Computed values

MnB2 (#191) / DFT-LDA (remark: not the ground state) / mean density of states in a window of roughly ±0.2 eV centred on EF 0.341 states/eV per atom / Fermi-surface average of vF 4.681 10⁵ m/s / spin polarization near the Fermi level -2.35 % / maximum spin magnetic moment on a single atom 1.641 μB [experiment: ordered moment 2.6 μB (for Mn, by neutron diffraction)]